## monoclinic ordered Ge0.75Si0.25O2 (P2), neutral Si_Ge (site 3 of 3), supercell size: 24 atoms, reference: pure elements
rSCAN results
remark: doubtful: it includes the strain energy of another functional's geometry
E_f: -2.73 eV

## monoclinic ordered In0.4Ga0.6P (Cm), (010) surface, t_film = 4.0 Å
r2SCAN results
remark: doubtful: it includes the strain energy of another functional's geometry
γ_surf: 0.62 J/m^2

## rhombohedral ordered Si0.5Ge0.4Sn0.1 (R3m)
PBEsol results
D(E) averaged from about 0.4 eV below to about 0.4 eV above EF: 0.104 states/eV per atom

## InBP2 (R3m)
PBE results
V/N: 18.5 A^3/atom

## tetragonal ordered YSc0.5In0.5N2 (P4mm)
PBEsol results
compression modulus: 174 GPa

## ZrVS4, sheet
PBE results
D(E) averaged from about 0.4 eV below to about 0.4 eV above EF: 0.493 states/eV per atom
spin polarization around the Fermi energy: 69.41 %
largest atomic spin magnetic moment: 0.959 μB

## α-CdP2, neutral V_Cd, 24-atom host supercell
PBEsol+D3(BJ) results
remark: doubtful
M_tot per cell: 0.143 μB
largest atomic spin magnetic moment: 0.018 μB

## Ca2Sn (Pnma), (001) surface, 9.6 Å film
r2SCAN results
remark: doubtful: it includes the strain energy of another functional's geometry
γ_surf: 1.07 J/m^2

## CdI2-type PtSe2
rev-vdW-DF2 results
V/N: 21.3 A^3/atom
measured: volume 20.18 Å³/atom (diffraction)

## orthorhombic Ta2W (Fmmm)
PBEsol results
V/N: 16.9 A^3/atom

## vacancy-ordered double perovskite Cs2TeCl6, (111) surface, t_film = 18.1 Å
r2SCAN+SOC results
γ_surf: 0.08 J/m^2

## rhombohedral ordered In0.5Ga0.5As0.75Sb0.25 (R3m), (11-20) surface, t_film = 4.2 Å
r2SCAN results
remark: doubtful: it includes the strain energy of another functional's geometry
γ_surf: 0.45 J/m^2

## cubic Cu3Mg3P4 (P-43m)
SevenNet-0 (machine-learned potential) results
formation energy from the elements: -0.27 eV/atom

## trigonal GaAl2PAs2 (P3m1), (11-20) surface, t_film = 5.9 Å
rev-vdW-DF2 results
remark: doubtful: it includes the strain energy of another functional's geometry
γ_surf: 0.92 J/m^2

## rhombohedral In2CTe (R3m)
PET-MAD-S 1.6 (machine-learned potential) results
lowest zone-center optical phonon frequency (negative if imaginary): 60.82 cm^-1

## monoclinic HfNbS4 (P2/m)
rev-vdW-DF2 results
compression modulus: 47 GPa

## Ni2GeSi (Pmc21)
PET-OMat-S (machine-learned potential) results
V/N: 12.9 A^3/atom

## orthorhombic ordered Ta0.5Nb0.5P (Imm2)
PBEsol results
V/N: 15.5 A^3/atom

## monoclinic ordered Hf0.5Ti0.5AsBr (Pm), sheet, 1-layer-thick film
HSEsol results
computed bandgap: 1.87 eV

## rhombohedral PbCdSSe (R3m), (11-20) surface, t_film = 4.0 Å
LDA results
electron affinity χ: 3.71 eV

## CuPt-ordered InAlP2 (R3m)
PET-OMAD-S (machine-learned potential) results
V/N: 22.8 A^3/atom

## Pb5S4Se (C2/m), (100) surface, 12.3 Å film
MACE-MPA-0 (machine-learned potential) results
γ_surf: 0.30 J/m^2

## monoclinic ZnWO4, (001) surface, t_film = 4.9 Å
PBEsol results
ionization potential: 7.87 eV

## rhombohedral PbSiGe3C5 (R3m)
PBEsol results
ΔH_mix relative to PbSi4C5 (R3m) and PbGe4C5 (R3m): 10.39 meV atom⁻¹